## Ca1 Cl6 Li2 Pb1 (R3)
PET-OMAD-S (machine-learned potential) results
stiffness matrix element C44: 12.55 GPa
polycrystalline Poisson's ratio ν (Hill average): 0.299
polycrystalline longitudinal elastic wave velocity vl: 3.406 km/s
isotropic aggregate VS: 1.825 km/s
θD from elastic constants: 212.2 K

## Al5As2Sb3 (R-3m), +2% uniaxial strain along [0001]
TM results
density of states within about 0.2 eV of the Fermi energy: 0.385 states/eV per atom

## As7 Bi1 S12 (Pm), (010)-plane biaxial strain: -0.8%
HSE06+D3(BJ) results
calculated Eg (direct): 1.652 eV

## HfSiC2 (R3m)
mTASK results
threshold energy for strong absorption (10 per micrometer): 2.475 eV
reflectance R at λ = 589 nm: 28.18 %
refractive index at 589 nm: 3.253
k at 589 nm: 0.174
refractive index at 193 nm: 2.482
k at 193 nm: 1.977

## Hg1 Mg3 Se8 Zn4 (P3m1)
r2SCAN meta-GGA results
electron effective mass m*: 0.14 m_0

## Br1 Cs1 Fe1 I2 (C2/m), ferromagnetic alignment
r2SCAN meta-GGA results
calculated band gap: 0.35 eV

## Te2 V1 (P-6m2), FM ordering
rev-vdW-DF2 results
density of states within about 0.2 eV of the Fermi energy: 0.398 states/eV per atom
spin polarisation near the Fermi level: -28.55 %
largest local magnetic moment (spin contribution): 0.912 μ_B

## CoNi7B4 (Cmm2)
HSE06 hybrid DFT results
remark: doubtful
enthalpy of formation: -0.22 eV/atom

## Bi1 Ni1 O3 (R3m), in the BiFeO3 lattice
r2SCAN meta-GGA results
density of states within about 0.2 eV of the Fermi energy: 0.210 states/eV per atom
spin polarisation near the Fermi level: 64.53 %
largest local magnetic moment (spin contribution): 1.130 μ_B
measured: unstrained Bi1 Ni1 O3 (P-1): ordered moment = 1.76 μB (for Ni, 5 K, neutron powder diffraction)

## Al2 O6 Sr3 (I4/mmm)
HSE06 hybrid DFT results
calculated Eg (direct): 3.836 eV
harmonic mean of the directional hole effective masses: 1.046 m_0
measured: Al2 O6 Sr3 (Pa-3): band gap = 6.3 eV

## LiNbO3-type ZnGeO3 (R3c)
r2SCAN meta-GGA results
average volume per atom: 9.5 Å³ per atom

## V3PtB4 (Pmmm)
DFT (PBEsol) results
enthalpy of formation: -0.72 eV/atom